Calculated properties

| compound | symmetry | method | remark | highest-frequency Γ mode without LO–TO splitting [1/cm] | expt. |
|---|---|---|---|---|---|
| K5Ti3F14 | P4/mnc, #128 | r2SCAN+U | without LO-TO splitting | 590 | - |
| VC10N2H8F3 | I222, #23 | r2SCAN+rVV10 | without LO-TO splitting | 3181 | - |
| HfAuAl | F-43m, #216 | r2SCAN meta-GGA | without LO-TO splitting | 259 | - |
| LaAg2F8 | I422, #97 | r2SCAN meta-GGA | has imaginary modes; without LO-TO splitting | 499 | - |
| helvine (Be3Mn4Si3O12S) | - | r2SCAN+U | without LO-TO splitting | 1017 | - |
| AgBi5Te8 | F-43m | r2SCAN+rVV10 | without LO-TO splitting | 142 | - |
| CuAlSnSe4 | I-4, #82 | r2SCAN+rVV10 | without LO-TO splitting | 355 | - |
| Ba3V4O13 | C2/c, #15 | r2SCAN meta-GGA | without LO-TO splitting | 968 | Ba3V4O13 (C2/c): highest zone-centre phonon 967 cm⁻¹ (powder, nanostructure, Raman) |
| Sb2P4O13 | C2/c | r2SCAN+rVV10 | has imaginary modes; without LO-TO splitting | 1258 | - |
| Y4Zr3O12 | P-1, #2 | r2SCAN meta-GGA | without LO-TO splitting | 718 | - |
| Cs4Fe3F10 | Cmce, #64 | r2SCAN+U | has imaginary modes; without LO-TO splitting | 478 | - |
| MoO(PO4) | Cc, #9 | r2SCAN+U | without LO-TO splitting | 1144 | - |